Simulation summary

| compound | symmetry | case | functional | atomic volume [Å^3/atom] | observed |
|---|---|---|---|---|---|
| Pd5Lu2B4 | Fmmm | - | PET-OMat-S (machine-learned potential) | 13.6 | - |
| FeNa3As2 | Ibam | - | DFT (PBE) | 23.2 | - |
| Ta | Im-3m | - | LAK | 19.0 | volume = 18.06 Å³/atom (diffraction) |
| C14H12O8S4 | P-1 | - | r2SCAN+D3(BJ) | 11.1 | volume = 11.43 Å³/atom (100 K, diffraction) |
| Pt2PbGa2 | P63/mmc | - | BEEF-vdW | 20.8 | - |
| rosiaite-type NiSb2O6 | - | at 4.5 GPa | DFT (r2SCAN) | 11.0 | - |
| Cu4IrMo | F-43m | - | DFT (r2SCAN) | 12.3 | - |
| AlAsSiS | P3m1 | - | r2SCAN+D3(BJ) | 22.4 | - |
| Pb3HgSTe3 | R3m | - | MACE-MPA-0 (machine-learned potential) | 31.9 | - |
| Zn7S5SeTe | R3m | +0.5% uniaxial strain along [0001] | DFT (PBEsol) | 20.9 | - |
| Cu2Pd4YSi | R-3m | - | r2SCAN+D3(BJ)-ATM+SOC | 15.1 | - |
| In5IrHf | P4/mmm | - | WC | 21.3 | - |